Crystal & Space group & System & Method & Result & experimental value \\
\hline
Se (selenium) & P3$_{1}$21 & -2% biaxial strain in the (0001) plane & PBE+D3(BJ) & lattice parameter along the a axis 3.976 Å; unit cell dimension c 5.191 Å; ρ 5.536 g/cm³; average nearest-neighbour interatomic distance 2.453 Å; shortest Se nearest-neighbour distance 2.453 Å; maximum first-shell bond length around selenium 2.453 Å & unstrained Se (gray (hexagonal), P3121): a = 4.36, c = 4.95 Å; unstrained Se (hexagonal (metallic), P3121): density = 4.79 g/cm³ \\
MoSeTe & Pm & +1% uniaxial strain along [001] & rev-vdW-DF2 & lattice parameter along the a axis 5.906 Å; lattice parameter b 3.415 Å; unit cell dimension c 13.79 Å; ρ 7.224 g/cm³; average nearest-neighbour interatomic distance 2.606 Å; shortest Se nearest-neighbour distance 2.538 Å & - \\
Ge4SSe2Te & Pm & +1.2% uniaxial strain along [100] & rev-vdW-DF2 & lattice parameter along the a axis 4.504 Å; lattice parameter b 3.902 Å; unit cell dimension c 11.03 Å; ρ 5.209 g/cm³; average nearest-neighbour interatomic distance 2.560 Å; shortest Ge nearest-neighbour distance 2.414 Å & - \\
WMoSe$_{2}$Te$_{2}$ & P$\bar{6}$m2 & - & rev-vdW-DF2 & lattice parameter along the a axis 3.412 Å; unit cell dimension c 13.61 Å; ρ 8.384 g/cm³; average nearest-neighbour interatomic distance 2.640 Å; shortest Se nearest-neighbour distance 2.569 Å; maximum first-shell bond length around selenium 2.569 Å & - \\
InAlO3 & R3c & +1.5% biaxial strain in the (11-20) plane & DFT-PBEsol & lattice parameter along the a axis 5.199 Å; unit cell dimension c 13.57 Å; ρ 6.028 g/cm³; average nearest-neighbour interatomic distance 1.943 Å; shortest O nearest-neighbour distance 1.893 Å; maximum first-shell bond length around oxygen 2.291 Å & - \\
Hf$_{2}$Zr$_{2}$CN$_{3}$ & R3m & +3% uniaxial strain along [0001] & DFT-PBEsol & lattice parameter along the a axis 3.195 Å; unit cell dimension c 32.52 Å; ρ 10.28 g/cm³; average nearest-neighbour interatomic distance 2.266 Å; shortest Hf nearest-neighbour distance 2.236 Å; maximum first-shell bond length around hafnium 2.325 Å & - \\
NdVO3 & Pm-3m & - & DFT-PBEsol & lattice parameter along the a axis 3.804 Å; ρ 7.338 g/cm³; average nearest-neighbour interatomic distance 2.059 Å & a = 3.89 Å (diffraction); NdVO3 (perovskite, Pnma): density = 6.868 g/cm³ (from unit-cell volume) \\
SnWO$_{5}$ & Pc & - & DFT-PBE & lattice parameter along the a axis 3.804 Å; lattice parameter b 3.851 Å; unit cell dimension c 13.69 Å; ρ 6.409 g/cm³; average nearest-neighbour interatomic distance 1.899 Å; ∠(a, c) of the conventional cell 98.70 degrees & - \\